Computed values

LDA run on Na2CrO4 (sodium chromium oxide) (space group R-3), (0001)-plane biaxial strain: +1% finished: volume = 14.2 Å³/atom [experiment: unstrained Na2CrO4 (Cmcm): volume = 13.84 Å³/atom (diffraction)]
r2SCAN+SOC run on Zr3Pt2NiGe3 (zirconium platinum nickel germanide) (space group P3m1), (11-20)-plane biaxial strain: +1% finished: volume = 18.9 Å³/atom
PET-OMAD-S (machine-learned potential) run on Sn4SiCGe4 (space group P1), (001)-plane biaxial strain: -1% finished: volume = 23.4 Å³/atom
PET-OMAD-S+D3(BJ) (machine-learned potential) run on C4H3Cl2NS (space group P21/c), at 6 GPa finished: volume = 10.7 Å³/atom [experiment: C4H3Cl2NS (P21/c) at ambient pressure: volume = 15.05 Å³/atom (293 K, diffraction)]
GGA-PBEsol run on intermetallic WCr4Al (space group F-43m) finished: volume = 12.5 Å³/atom
r²SCAN run on intermetallic Pt4Cd2InGa (space group P4/mmm) finished: volume = 16.7 Å³/atom
GGA-PBEsol run on intermetallic TaV4W5 (space group P4/mmm) finished: volume = 14.6 Å³/atom
rMS-RPBEl run on WTa5Al2 (space group P-4m2) finished: volume = 16.9 Å³/atom
r²SCAN run on HfSi3O8 (space group C2/m) finished: volume = 8.9 Å³/atom
SevenNet-l3i5 (machine-learned potential) run on BaPbSc4O8 (barium lead scandium oxide) (space group Pm) finished: volume = 19.0 Å³/atom
MACE-MPA-0 (machine-learned potential) run on TaN (tantalum nitride) (space group P-62m) finished: volume = 11.2 Å³/atom [experiment: volume = 11.34 Å³/atom (diffraction)]
GGA-PBEsol run on Sn3Si2 (space group R3m), -0.8% uniaxial strain along [11-20] finished: volume = 28.3 Å³/atom
GGA-PBEsol run on intermetallic NbCo4Pt (space group F-43m), (001)-plane biaxial strain: -1.5% finished: volume = 11.8 Å³/atom
r2SCAN+D3(BJ) run on Zr3S2Se2Te2 (space group P-3m1), (0001)-plane biaxial strain: +2% finished: volume = 27.1 Å³/atom
EAM (force field) run on Co21NiPt2 (space group Immm), at 6 GPa finished: volume = 11.0 Å³/atom
HSE06+D3 run on LaZnGeI (space group R-3m), (0001)-plane biaxial strain: +2.4% finished: volume = 30.5 Å³/atom
r2SCAN+D3(BJ) run on Hf2TeOH2Br2 (space group Pm) finished: volume = 19.2 Å³/atom
EAM (force field) run on intermetallic CoCu3Al6 (space group P3m1) finished: volume = 15.8 Å³/atom
PET-MAD-S 1.6 (machine-learned potential) run on Ta3WS6 (tantalum tungsten sulfide) (space group R3), +1.6% uniaxial strain parallel to [11-20] finished: volume = 17.5 Å³/atom
GGA-PBEsol run on intermetallic TiCo4Cu (space group F-43m) finished: volume = 11.5 Å³/atom
PET-MAD-S 1.6 (machine-learned potential) run on Hf3SnC2 (hafnium tin carbide) (space group P6_3/mmc) finished: volume = 15.7 Å³/atom
GGA-PBEsol run on MgHgZn2TeSe3 (space group Cm) finished: volume = 26.2 Å³/atom
GGA-PBEsol run on Zr3VO (zirconium vanadium oxide) (space group Cmcm), nonmagnetic calculation finished: volume = 16.5 Å³/atom
r²SCAN run on Na2SeCl2Br4 (space group I4/m) finished: volume = 28.2 Å³/atom
MS2 run on In3Al2B3P8 (space group P222), +2% biaxial strain in the (010) plane finished: volume = 18.8 Å³/atom
GGA-PBEsol run on intermetallic NiAuIn (space group Imma), +1.6% uniaxial strain parallel to [010] finished: volume = 18.0 Å³/atom
MS-B86bl run on Ti2FeAuCo2Al2 (space group P-4m2) (remark: not the ground state; doubtful) finished: volume = 13.4 Å³/atom
r2SCAN+D3(BJ) run on Ta2WS2Se4 (space group P3m1) finished: volume = 21.3 Å³/atom
PET-OMat-S (machine-learned potential) run on Cs2InCl5 (space group P4/mmm), -0.5% uniaxial strain along [100] finished: volume = 38.0 Å³/atom
GGA-PBEsol run on In2Ga3As5 (space group Imm2) finished: volume = 24.8 Å³/atom
r²SCAN run on La6SbBi5 (space group C2/m), +1.5% uniaxial strain parallel to [100] finished: volume = 36.8 Å³/atom
r²SCAN run on KAt (space group Fm-3m) finished: volume = 48.2 Å³/atom